Calculated properties

copper zinc oxide CuZn$_3$O$_4$ (#12), -0.5% biaxial strain in the (001) plane by DFT-r2SCAN -> maximum atom-resolved spin moment 0.647 μ_B
magnesium zinc bismuth oxide MgZnBi$_4$O$_{12}$ (#6), +1.6% biaxial strain in the (001) plane by DFT-PBE -> theoretical E$_g$^dir 0.202 eV
Ge$_2$SiN$_4$ (#11), -0.8% biaxial strain in the (010) plane by DFT-PBE (remark: doubtful) -> total energy per atom referenced to zero strain 2.454 meV atom⁻¹
Nb$_4$SiCN$_2$ (#12) by DFT-PBE -> minimum first-shell distance around C 2.128 Å, longest center-to-vertex distance in the C coordination polyhedron 2.229 Å
tetragonal GeO$_2$ by DFT-PBE -> mass density 5.945 g/cm³, average nearest-neighbor distance ⟨d$_{NN}$⟩ 1.899 Å, lattice constant a 4.485 Å, c lattice constant 2.905 Å, avg. NN distance at the Ge site (6 neighbors) 1.916 Å [measured: density 6.3 g/cm³ (tetragonal), a = 4.395, c = 2.86 Å (X-ray diffraction)]
AlTlCO (#186) by MACE-MPA-0 (machine-learned potential) -> ΔH$_f$ -0.24 eV atom⁻¹
AlAuSSe (#160) by DFT-PBEsol -> density of electronic states g(E) within roughly 0.2 eV on either side of the Fermi level 0.200 states/eV per atom, avg. Fermi velocity v$_F$ 4.379 10⁵ m/s
scandium gallium aluminum oxide ScGaAl$_2$O$_6$ (#146), +4.5% biaxial strain in the (0001) plane by GW (G0W0 from PBE) -> theoretical E$_g$^dir 5.049 eV
Au$_2$Ag$_3$Pd$_3$In$_2$ intermetallic (#6), Pm order with 67% unlike pairs by WC -> density of electronic states g(E) within roughly 0.2 eV on either side of the Fermi level 0.321 states/eV per atom
rock-salt AgBr (Fm-3m) by PBEsol+D3(BJ) -> theoretical energy gap 0.50 eV [measured: band gap 2.7 eV (rock-salt)]
Sc3Ga2N5 (C2/m), -1.5% biaxial strain in the (100) plane by DFT-PBEsol -> lattice constant a 10.30 Å, unit cell dimension b 3.063 Å, c lattice constant 7.427 Å, mass density 5.533 g/cm³, average nearest-neighbor distance ⟨d$_{NN}$⟩ 2.139 Å, minimum first-shell distance around Sc 2.164 Å
CoKSi$_3$O$_8$ (#2) by PBE+U -> ΔH$_f$ -2.78 eV atom⁻¹
Zn$_5$Hg$_2$S$_6$Se (#160) by DFT-PBE -> lattice constant a 3.965 Å, c lattice constant 69.20 Å, mass density 5.286 g/cm³, average nearest-neighbor distance ⟨d$_{NN}$⟩ 2.398 Å, minimum first-shell distance around Hg 2.537 Å, longest center-to-vertex distance in the Hg coordination polyhedron 2.640 Å
zirconium tin sulfide ZrSn$_3$S$_8$ (#166) by DFT-r2SCAN (remark: without LO-TO splitting) -> highest phonon wavenumber at q = 0 (without LO–TO splitting) 332 cm⁻¹
PtAgCu$_2$ intermetallic (#3) by MACE-MPA-0 (machine-learned potential) -> bulk modulus B$_0$ 143 GPa
InBN$_2$ (#25) by r2SCAN+rVV10 -> electron effective mass 0.24 m0